crystal, space group, case, functional, remark, result, lab value
tricalcium tungstate, C2/m, "ε = +3% along [100], all other strain components zero", AK13, -, calculated bandgap energy 3.7 eV, "unstrained Ca3WO6 (P21/c): band gap = 3.6 eV (powder, diffuse reflectance)"
BTeF, R3m, -, rev-vdW-DF2, -, isotropic shear modulus μ (Hill approximation) 20.35 GPa; Hill Young's modulus E_H 48.76 GPa; c11 118.5 GPa; c12 16.36 GPa; c13 4.73 GPa, -
rhombohedral boron nitride, -, at 2 GPa, HSE, -, calculated bandgap energy 5.3 eV, "BN (3-layer polytype, R3m) at ambient pressure: optical gap = 5.95 eV (8 K, micro-photoluminescence)"
zinc-blende cadmium selenide, F-43m, -2.4% strain applied along the [111] axis, GGA-PBEsol, without LO-TO splitting, highest Γ-point phonon frequency 171 cm^-1, "unstrained CdSe (zincblende, F-43m): zone-centre TO phonon = 169 cm⁻¹ (300 K)"